DFT results

Task: estimate the DFT code (PBEsol) result for HfO2: monoclinic HfO2 with 2 N and 1 Si added, and 1 Hf and 1 O removed, structure ef8a0e.
Answer: E − E<sub>start</sub> -0.37 eV

Task: estimate the DFT-r2SCAN result for the (013) surface of Ba<sub>2</sub>NiP (barium nickel phosphide) (space group Amm2, #38) (spin polarisation off).
Answer: surface energy 0.40 J/m²

Q: What does DFT-r2SCAN give for ThCu<sub>2</sub>Sn intermetallic (space group P6<sub>3</sub>/mmc, #194)?
A: The volume is 19.9 A^3/atom.

Q: What does DFT-r2SCAN give for the (010) surface of Pd4P (space group Cmmm)?
A: The work function is 4.98 eV.

Task: estimate the DFT code (PBEsol) result for Al2O3: α-Al2O3 with 1 C and 2 H added, structure 1d39ac.
Answer: E − E<sub>start</sub> -6.99 eV

Q: What does DFT-r2SCAN give for LaNiGaGe<sub>2</sub> (lanthanum nickel gallium germanide) (space group Imm2, #44)?
A: The enthalpy of formation is -0.68 eV/atom.

Q: What does DFT-HSE06 give for PbBiReO7 (space group R-3)?
A: The calculated minimum direct energy gap is 2.56 eV.

Task: estimate the r2SCAN+rVV10 result for Rb<sub>2</sub>Sr<sub>6</sub>Pd intermetallic (space group P-3m1, #164).
Answer: mass per unit volume 2.69 g/cm^3, cohesion energy 2.07 eV/atom and Fermi-level density of states 0.49 per eV per atom

Task: estimate the VASP (PBE) result for Ge in Si(001) at −2% strain under As at Δμ = −0.3 eV.
Answer: E<sub>surf</sub> 0.603 J/m², chemical potential Δμ at clearing -0.886 eV, averaged surface stress 1.55 N/m, distance to the nearest phase transition 0.59 eV and energy of segregation -0.0704 eV

Task: estimate the DFT code (PBEsol) result for Si: silicon with 1 Al added and 3 Si removed, in charge state +1, structure 13e17f.
Answer: E − E<sub>start</sub> 0.00 eV

Q: What does r2SCAN+rVV10 give for Ti2OsAu2 (space group I4/mmm)?
A: The magnetic moment per atom is 0.00 Bohr magnetons per atom.

Task: estimate the DFT-r2SCAN result for the (331) surface of LiYPtSb (lithium yttrium platinum antimonide) (space group F-43m, #216).
Answer: surface energy 0.18 J/m²

Q: What does DFT-r2SCAN give for PaSiSe (space group I4/mmm, #139)?
A: The mass per unit volume is 8.75 g/cm^3, the decomposition energy ΔE<sub>d</sub> (compound minus competing phases) is -26 meV per atom, the cohesion energy is 5.63 eV/atom and the Fermi-level density of states is 0.86 per eV per atom.

Task: estimate the an independent-particle absorption spectrum (r2SCAN, shifted to HSE06's gap) result for zircon (ZrSiO<sub>4</sub>) (gap: HSE06, wavelength: 193, thickness: 500).
Answer: Abbe number 51.5

Q: What does DFT-r2SCAN give for interstitial H in Ca6IrPt2 (space group P-62m)?
A: The single-atom hydrogen binding energy in the host is 0.70 eV, the effective volume of one added hydrogen atom is 3.3 Å^3 and the total magnetic moment of the cell with one extra H atom relative to the pristine cell is 0.00 Bohr magnetons.

Task: estimate the r2SCAN+rVV10 result for Y<sub>6</sub>H<sub>8</sub>Se<sub>5</sub> (space group R3m, #160).
Answer: enthalpy of formation -1.42 eV/atom

Q: What does DFT-r2SCAN give for BaAuIn intermetallic (space group Pnma, #62)?
A: The mass per unit volume is 8.63 g/cm^3, the decomposition energy ΔE<sub>d</sub> (compound minus competing phases) is 20 meV per atom, the cohesion energy is 3.34 eV/atom and the Fermi-level density of states is 0.26 per eV per atom.

Task: estimate the PySCF (B3LYP, small basis) result for HF in the presence of O=C(O)C(F)(F)C(F)(F)F at 3000 Pa and 180 °C (remark: the pressure is the additive's, beside 1,000 Pa of HF).
Answer: transition-state energy with the helper on nitride -0.46 eV, fraction of the nitride etch rate due to the additive 0.95, E(TS) on oxide with the co-reactant 0.11 eV and log10 selectivity towards nitride 3.95

Task: estimate the HSE (33% exact exchange) with PBEsol spin-orbit shift result for ZnTe, doped with 10^20.1 cm⁻³ As, grown at 1000 °C with anion share 0.2.
Answer: acceptor level above the valence band maximum 0.0481 eV

Q: What does DFT-r2SCAN give for Pu<sub>3</sub>Mg<sub>4</sub>Ni<sub>4</sub> intermetallic (space group Immm, #71)?
A: The mass per unit volume is 7.94 g/cm^3, the decomposition energy ΔE<sub>d</sub> (compound minus competing phases) is 61 meV per atom, the cohesion energy is 3.32 eV/atom and the Fermi-level density of states is 1.08 per eV per atom.

Q: What does DFT-HSE06 give for bismuth sulfide iodide (space group P3m1, #156)?
A: The calculated energy band gap is 2.08 eV.
Measurements on BiSI (Pnma) find a band gap of 1.63 eV (band-edge photoluminescence peak at room temperature).

Task: estimate the VASP (PBEsol) result for MoS<sub>2</sub>:Nb (N_Nb = 10^19.4 cm⁻³, T<sub>growth</sub> = 1100 °C, anion share = 0.7) (remark: an upper limit).
Answer: common logarithm of the compensating charge per cubic centimetre 12

Task: estimate the DFT-HSE06 result for TlZn2Ga3S8 (space group P-4).
Answer: calculated minimum direct energy gap 2.64 eV

Task: estimate the r2SCAN+rVV10 result for MgAl<sub>2</sub>Se<sub>4</sub> (magnesium aluminum selenide) (space group R-3m, #166).
Answer: magnetic moment per atom 0.00 Bohr magnetons per atom